BaSrHgSn (F-43m) by BEEF-vdW -> Poisson's ratio (Hill) 0.207, polycrystalline longitudinal sound velocity 2.884 km s⁻¹, transverse sound velocity vt of the polycrystalline aggregate 1.752 km s⁻¹, Debye temperature from elastic constants 173.8 K
B2 NiAl (Pm-3m) by r2SCAN meta-GGA (remark: doubtful) -> Poisson's ratio (Hill) 0.302, polycrystalline longitudinal sound velocity 6.992 km s⁻¹; vs expt.: Poisson's ratio = 0.31 (single crystal, aggregate average of measured single-crystal constants)
BaTiO3 (Pm-3m), in the BaTaO3 lattice by DFT (PBEsol) -> Poisson's ratio (Hill) 0.205, polycrystalline longitudinal sound velocity 6.586 km s⁻¹, transverse sound velocity vt of the polycrystalline aggregate 4.012 km s⁻¹, Debye temperature from elastic constants 553.9 K; vs expt.: unstrained BaTiO3 (P4mm): Poisson's ratio = 0.31 (ceramic, density 5.5 g/cm3), longitudinal speed of sound = 5.5 km/s (sample density 5.6 g/cm3), transverse speed of sound = 2.9 km/s
Sc4CoCu3 (P4/mmm) by DFT (PBEsol) -> Poisson's ratio (Hill) 0.312, polycrystalline longitudinal sound velocity 5.421 km s⁻¹, transverse sound velocity vt of the polycrystalline aggregate 2.836 km s⁻¹, Debye temperature from elastic constants 374.4 K
CaPbCu4O6 (P21/m) by r2SCAN meta-GGA -> Poisson's ratio (Hill) 0.342, polycrystalline longitudinal sound velocity 3.986 km s⁻¹, transverse sound velocity vt of the polycrystalline aggregate 1.952 km s⁻¹, Debye temperature from elastic constants 276.4 K
La3TiO (Pm-3m) by SevenNet-0 (machine-learned potential) -> Poisson's ratio (Hill) 0.380, polycrystalline longitudinal sound velocity 3.433 km s⁻¹, transverse sound velocity vt of the polycrystalline aggregate 1.513 km s⁻¹, Debye temperature from elastic constants 169.3 K
Pb3P4 (P-43m) by r2SCAN meta-GGA -> Poisson's ratio (Hill) 0.255, polycrystalline longitudinal sound velocity 3.127 km s⁻¹, transverse sound velocity vt of the polycrystalline aggregate 1.793 km s⁻¹, Debye temperature from elastic constants 196.2 K
RhAg7 (Fm-3m) by MACE-MPA-0 (machine-learned potential) -> Poisson's ratio (Hill) 0.344, polycrystalline longitudinal sound velocity 3.753 km s⁻¹, transverse sound velocity vt of the polycrystalline aggregate 1.831 km s⁻¹, Debye temperature from elastic constants 236.2 K
NaH (Fm-3m) by WC -> Poisson's ratio (Hill) 0.166, polycrystalline longitudinal sound velocity 5.990 km s⁻¹, transverse sound velocity vt of the polycrystalline aggregate 3.790 km s⁻¹, Debye temperature from elastic constants 516.0 K
Sc4SnTe3 (Pm-3m) by GAM -> Poisson's ratio (Hill) 0.305, polycrystalline longitudinal sound velocity 4.002 km s⁻¹, transverse sound velocity vt of the polycrystalline aggregate 2.119 km s⁻¹, Debye temperature from elastic constants 237.5 K
NbNi4Al (F-43m) by r2SCAN meta-GGA -> Poisson's ratio (Hill) 0.317, polycrystalline longitudinal sound velocity 6.444 km s⁻¹, transverse sound velocity vt of the polycrystalline aggregate 3.338 km s⁻¹, Debye temperature from elastic constants 483.5 K
BaTaO3 (Pm-3m) by WC -> Poisson's ratio (Hill) 0.275, polycrystalline longitudinal sound velocity 6.119 km s⁻¹, transverse sound velocity vt of the polycrystalline aggregate 3.409 km s⁻¹, Debye temperature from elastic constants 474.0 K
MgY (Pm-3m), in the MgLa lattice by DFT-LDA (remark: doubtful) -> Poisson's ratio (Hill) 0.260
ScPd3B (Pm-3m), in the LaPd3B lattice by DFT (PBEsol) -> Poisson's ratio (Hill) 0.440
Cr3Al (Pm-3n) by r2SCAN meta-GGA -> Poisson's ratio (Hill) 0.265, polycrystalline longitudinal sound velocity 7.867 km s⁻¹, transverse sound velocity vt of the polycrystalline aggregate 4.447 km s⁻¹, Debye temperature from elastic constants 647.0 K
LiNbRhAl (F-43m) by r2SCAN meta-GGA -> Poisson's ratio (Hill) 0.263, polycrystalline longitudinal sound velocity 6.515 km s⁻¹, transverse sound velocity vt of the polycrystalline aggregate 3.694 km s⁻¹, Debye temperature from elastic constants 503.2 K
LaCeMn2Al6 (Fm-3m) by DFT (PBEsol) -> Poisson's ratio (Hill) 0.235, polycrystalline longitudinal sound velocity 6.093 km s⁻¹, transverse sound velocity vt of the polycrystalline aggregate 3.587 km s⁻¹, Debye temperature from elastic constants 443.4 K
Rb2TaBr6 (Fm-3m) by BEEF-vdW -> Poisson's ratio (Hill) 0.287, polycrystalline longitudinal sound velocity 2.118 km s⁻¹, transverse sound velocity vt of the polycrystalline aggregate 1.157 km s⁻¹, Debye temperature from elastic constants 116.1 K
VCo2 (Immm) by DFT (PBEsol) -> Poisson's ratio (Hill) 0.326, polycrystalline longitudinal sound velocity 6.538 km s⁻¹, transverse sound velocity vt of the polycrystalline aggregate 3.323 km s⁻¹, Debye temperature from elastic constants 500.3 K
Zr5SnN8 (F-43m) by r2SCAN meta-GGA -> Poisson's ratio (Hill) 0.298, polycrystalline longitudinal sound velocity 7.530 km s⁻¹, transverse sound velocity vt of the polycrystalline aggregate 4.040 km s⁻¹, Debye temperature from elastic constants 562.9 K
V7Ag (Im-3m) by BEEF-vdW -> Poisson's ratio (Hill) 0.358, polycrystalline longitudinal sound velocity 5.964 km s⁻¹, transverse sound velocity vt of the polycrystalline aggregate 2.806 km s⁻¹, Debye temperature from elastic constants 390.5 K
BaWSe3 (Pm-3m) by r2SCAN meta-GGA -> Poisson's ratio (Hill) 0.348, polycrystalline longitudinal sound velocity 4.079 km s⁻¹, transverse sound velocity vt of the polycrystalline aggregate 1.967 km s⁻¹, Debye temperature from elastic constants 223.8 K
HfSb (P213) by HSE06 hybrid DFT -> Poisson's ratio (Hill) 0.270, polycrystalline longitudinal sound velocity 4.276 km s⁻¹, transverse sound velocity vt of the polycrystalline aggregate 2.402 km s⁻¹, Debye temperature from elastic constants 284.1 K
Lu2Ni2O7 (Fd-3m) by DFT (PBEsol) (remark: doubtful: two programs disagree under PBEsol) -> Poisson's ratio (Hill) 0.274, polycrystalline longitudinal sound velocity 6.561 km s⁻¹
SiF4 (I-43m) by DFT-LDA -> Poisson's ratio (Hill) 0.303
V3Mo5 (Im-3m) by DFT (PBEsol) -> Poisson's ratio (Hill) 0.333, polycrystalline longitudinal sound velocity 6.467 km s⁻¹, transverse sound velocity vt of the polycrystalline aggregate 3.237 km s⁻¹, Debye temperature from elastic constants 444.6 K
Au2CdPbS3Te (Cm) by DFT (PBEsol) -> Poisson's ratio (Hill) 0.430, polycrystalline longitudinal sound velocity 3.092 km s⁻¹, transverse sound velocity vt of the polycrystalline aggregate 1.080 km s⁻¹, Debye temperature from elastic constants 122.7 K
WPd12 (Im-3) by r2SCAN meta-GGA -> Poisson's ratio (Hill) 0.363, polycrystalline longitudinal sound velocity 4.514 km s⁻¹, transverse sound velocity vt of the polycrystalline aggregate 2.096 km s⁻¹, Debye temperature from elastic constants 281.9 K
SrCu3Sn4O12 (Im-3) by DFT (PBEsol) -> Poisson's ratio (Hill) 0.296, polycrystalline longitudinal sound velocity 6.639 km s⁻¹, transverse sound velocity vt of the polycrystalline aggregate 3.572 km s⁻¹, Debye temperature from elastic constants 526.7 K
HfB12 (Fm-3m) by DFT (PBEsol) -> Poisson's ratio (Hill) 0.171, polycrystalline longitudinal sound velocity 10.03 km s⁻¹, transverse sound velocity vt of the polycrystalline aggregate 6.319 km s⁻¹, Debye temperature from elastic constants 1051 K
In3GaN4 (Pm-3m) by DFT (PBEsol) -> Poisson's ratio (Hill) 0.258, polycrystalline longitudinal sound velocity 6.321 km s⁻¹, transverse sound velocity vt of the polycrystalline aggregate 3.608 km s⁻¹, Debye temperature from elastic constants 523.5 K
cubic SrMoO3 (Pm-3m) by r2SCAN meta-GGA -> Poisson's ratio (Hill) 0.304, polycrystalline longitudinal sound velocity 7.245 km s⁻¹, transverse sound velocity vt of the polycrystalline aggregate 3.845 km s⁻¹, Debye temperature from elastic constants 550.8 K; vs expt.: Debye temperature = 510 K (polycrystal, 89% dense, from elastic constants, ultrasonic pulse-echo sound speeds)